First-principles data

| crystal | space group | case | experiment | functional | remark | largest spin moment on one atom [μB] |
|---|---|---|---|---|---|---|
| wolframite-type O4ScTa | - | Re-for-Ta substitution, 1 in 4 | - | r2SCAN | doubtful: differences from other cells or methods may come from unequal k-meshes, smearings or other settings | 1.028 |
| TaMoSe2Te2 | P3m1 | - | - | PBEsol | doubtful | 0.000 |
| Fe2P2O7 | C2/m | (010) surface, 8.0 Å film | - | HLE16 | - | 3.658 |
| NpOSe | P4/nmm, no. 129 | - | - | r2SCAN | - | 3.183 |
| B3 BeSe | - | Sn-for-Se substitution, 1 in 27 | - | r2SCAN | doubtful | 0.350 |
| AgCa2CoCuO2S2 | I-4m2, no. 119 | - | - | PBEsol | doubtful | 1.576 |
| Li3NaNpO5 | Cm, no. 8 | - | - | HSE06 | - | 1.224 |
| cubic perovskite F3FeK | - | O-for-F substitution, 16.7% O | - | HISS | doubtful: the result may have an error that comes from the set-up or the analysis | 3.864 |
| MnBiS2Br | C2/m | (100) surface, 12.5 Å film | - | PBEsol | not the ground state | 4.269 |
| CFe3Mg | R-3m, no. 166 | - | - | HSEsol | - | 2.624 |
| FePt5Zn4(110) surface | P4/mmm, no. 123 | 6.0 Å film | - | PBEsol | - | 3.240 |
| MnPt2Se6 | C2/m, no. 12 | - | - | LDA | - | 2.856 |
| AlNbO4 | F-43m, no. 216 | N-for-O substitution, 1 in 16 | - | r2SCAN | doubtful: differences from other cells or methods may come from unequal k-meshes, smearings or other settings | 0.661 |
| CoMgO3(0001) surface | R-3, no. 148 | 18.0 Å film | - | r2SCAN | - | 0.745 |
| antifluorite Mg2Si | - | Nb-for-Mg substitution, 3.85% Nb | - | LDA | - | 0.538 |
| Co2Fe3Pt(10-10) surface | P-3m1, no. 164 | 3.5 Å film | - | r2SCAN | doubtful: the result may have an error that comes from the set-up or the analysis | 3.276 |
| Al5P2Sb3 | I-4m2, no. 119 | O-for-P substitution, 1 in 10 | - | r2SCAN | doubtful: the result may have an error that comes from the set-up or the analysis | 0.154 |
| Hf2S4Se2V | C2/m, no. 12 | - | - | HSEsol | - | 1.131 |
| CoMnTe2 | P-4m2, no. 115 | isolated sheet, 1 layer | - | rVV10 | doubtful: the cells may be in different spin or electronic states, so their differences needn't come from the stated change | 2.758 |
| β-BiO4Ta | - | Ir-for-Ta substitution (site 1 of 2), 1 in 4 | - | r2SCAN | doubtful | 0.815 |
| CoO6Pb2U | Fm-3m, no. 225 | - | - | HSE06 | - | 2.622 |
| CrCuO3SSr2 | P4/nmm, no. 129 | - | - | EV93 | - | 2.745 |
| CrLiSe2(11-20) surface | R-3m, no. 166 | 14.6 Å film | - | HISS | - | 3.246 |
| Cs2IrOCl5 | Cmcm | (001) surface, 17.3 Å film | - | HSE06 | - | 0.874 |
| Mn2O7Ta2(110) surface | C2/m, no. 12 | 10.5 Å film | - | HSE06 | not the ground state | 4.377 |
| inverse Heusler CoFe2Si(110) surface | - | 7.8 Å film | - | BEEF-vdW | - | 2.690 |
| V2Sn2S5Se3 | Pm | - | - | HSE12s | - | 1.774 |
| D03 Fe3Ga | Fm-3m | - | ordered moment 2.5 μB (for Fe) | AM05 | - | 2.382 |
| Br6Mg2Ni | C2/m, no. 12 | - | - | LDA+U | - | 1.605 |
| Pt3S4Se4V | - | isolated sheet | - | r2SCAN | - | 1.271 |
| Ca2MnSe4Sn | P2/m, no. 10 | neutral Sn antisite on the Se site (next to 3 Ca, 1 Mn and 2 Sn), 32-atom cell | - | HSE06 | - | 4.555 |
| Bi2LiO6Ru | P21/c, no. 14 | - | - | r2SCAN+D3(BJ)-ATM | not the ground state | 1.687 |